First-principles data

TiSiO4 (titanium orthosilicate) (C2), uniaxially strained by +1.5% along [001] by optB88-vdW => computed smallest direct gap 3.615 eV
cubic indium germanate, ε_biax = -1% in the (110) plane by DFT (r2SCAN) => computed smallest direct gap 2.187 eV; vs measured: unstrained In2Ge2O7 (C2/m): band gap 4.43 eV
h-boron nitride (P63/mmc), uniaxially strained by +3% along [11-20] by GW (G₀W₀@PBEsol) => computed smallest direct gap 4.981 eV; vs measured: BN (hexagonal (h-BN), P63/mmc): smallest direct gap 6.4 eV (film, 300 K, photocurrent spectroscopy)
CdZnSn4O10 (Amm2), +2% equibiaxial strain in (010), other strain components zero by HSE06@PBE => computed smallest direct gap 2.347 eV
Ba3HfTi2O9 (P4mm), ε_biax = -3.6% in the (001) plane by WC => computed smallest direct gap 2.345 eV
ZnF2 (Fm-3m) by HSE06@PBE => computed smallest direct gap 6.445 eV; vs measured: ZnF2 (P42/mnm): band gap 7.0 eV
TaSbO5 (I4mm), pressure: 7.5 GPa by HSE06@PBE => computed smallest direct gap 4.009 eV
Li2TaNbO6 (C2) by DFT (r2SCAN) => computed smallest direct gap 4.316 eV
rock salt lithium chloride by GW (G₀W₀@LDA) => computed smallest direct gap 8.971 eV; vs measured: band gap 9.33 eV
Cs2SnBrClI4 (I4mm) by r2SCAN+D3(BJ) => computed smallest direct gap 0.650 eV
α-quartz GeO2 (P3121), +0.75% uniaxial strain along [11-20] by hybrid DFT (HSE06) => computed smallest direct gap 5.144 eV; vs measured: unstrained GeO2 (hexagonal, quartz type, P3121): band gap 6.6 eV
WMo3S5Se3 (Cm) by GFN1-xTB (tight binding) => computed smallest direct gap 1.669 eV
ZrSi3O8 (R3m), pressure: 1.5 GPa by DFT (LDA) => computed smallest direct gap 4.549 eV
Li8SnO6 (octalithium stannate) (R-3) by hybrid DFT (HSE06) => computed smallest direct gap 5.852 eV
Al4TeSe2S (P3), ε_biax = +2% in the (0001) plane by PBE+D3(BJ) => computed smallest direct gap 1.181 eV
TiO2 (titanium dioxide) (Fd-3m) by hybrid DFT (HSE06) => computed smallest direct gap 5.068 eV; vs measured: TiO2 (anatase, I41/amd): smallest direct gap 3.5 eV